Simulation summary

1. K₂CuP (potassium copper phosphide) in Cmcm, (100) surface plane: the study of adsorption in HSE06 (starting from r²SCAN's structures) (remark: at this coverage) E_ad of H using HSE06 0.14 eV
2. (210) Rb₃GeTe₃ surface in C2/c: r²SCAN+rVV10 surface energy σ 0.3 J/m^2
3. (010) NbCuO₃F surface in P1̄: r²SCAN+rVV10 ionisation energy I at the semilocal level 6.62 eV, semilocal EA 5.49 eV
4. Fe-Co compound Fe₅Co₄ in I4/mmm, dilute Pd solute: DFT-r2SCAN solution energy of Pd relative to its pure element 0.38 eV, Pd dissolution enthalpy under solute-saturated conditions 0.56 eV, Pd impurity relaxation volume Ω_rel 5.0 Å^3
5. alpha-MoO3 in Pnma: DD-r²SCANH with spin-orbit coupling computed VBM–CBM gap 3.9 eV [expt.: band gap = 3.0 eV (orthorhombic layered)]
6. strontium tellurate in Pbcn: DD-RSH-CAM with spin-orbit coupling computed VBM–CBM gap 6.6 eV
7. Ru3AuAl4 in Pmmm: DFT-r2SCAN average volume per atom 14 Å3/atom
8. Hg₂TeO₅ in C2/c: DFT-r2SCAN average volume per atom 13 Å3/atom [expt.: Hg2TeO5 (Pna21): volume = 13.42 Å³/atom (diffraction)]
9. Nb₃Si (niobium silicide) in I4̄: DFT-r2SCAN elongation of the equilibrium morphology 1.02, degree of flatness of the equilibrium particle shape 1, dominant facet family's share of the equilibrium crystal shape (ECS) area 16 %, Wulff-averaged surface energy 2.42 J/m^2, formation energy E_f of 5 nm NPs -0.129 eV atom⁻¹, sphericity of the Wulff shape 0.98
10. Cu₁₆Mg₇TiO₃₂ (copper magnesium titanium oxide) in C2: r²SCAN+U (remark: the magnetic order is undecided) total magnetic moment per atom 0.0 μB per atom
11. CoAg₂₄Sb₇O₃₂ in P1: DFT-r2SCAN computed VBM–CBM gap 0.1 eV
12. Sb₂OSe₂ in C2/m: r²SCAN+rVV10 compression modulus 30 GPa
13. MgPt3 in Pm-3m, (221) surface: DFT-r2SCAN work function 4.7 eV
14. U₃NbC₄ (uranium niobium carbide) in Pm3̄m: r²SCAN+rVV10 compression modulus 223 GPa
15. Co₃Cu₃Te₂O₁₂ in I2₁3: r²SCAN+U mass density 6.13 g cm⁻³, formation energy ΔE_cp relative to the most competing phases 18 meV/atom
16. Mn₇As₁₀O₁₈Br₈ in P1̄: r²SCAN+U+rVV10 (remark: the magnetic order is undecided) maximum local magnetic moment 4.25 μB, volume magnetization μ_0M 0.07 T, energy by which FM order is favored over the best competing order -3 meV per magnetic atom
17. Ti2NiAl3 in P63/mmc: DFT-r2SCAN compression modulus 133 GPa
18. YTaP₂O₁₂S in Cc: DFT-r2SCAN self-trapped electron level depth 2.09 eV, E_ST (electron) 0.99 eV
19. ordered CaZrGe₁.₇₅Si₀.₂₅O₇ in P1: DFT-HSE06 computed VBM–CBM gap 6.1 eV
20. SrCaN2 in C2/m: DFT-r2SCAN total magnetic moment per atom 0.0 μB per atom
21. CaAc3 in P63/mmc: DFT-r2SCAN average vacancy-set energy 1.54 eV
22. Ba24Nb15TeO64 in R3m: DFT-r2SCAN (remark: the magnetic order is undecided) maximum local magnetic moment 0.21 μB, volume magnetization μ_0M 0.01 T
23. CdI in P-3m1: DFT-HSE06 computed VBM–CBM gap 2.4 eV
24. Zr₈N₅ (zirconium nitride) in P4̄m2, dilute Nb solute: DFT-r2SCAN solution energy of Nb relative to its pure element 0.44 eV, Nb dissolution enthalpy under solute-saturated conditions 0.44 eV, Nb impurity relaxation volume Ω_rel -3.3 Å^3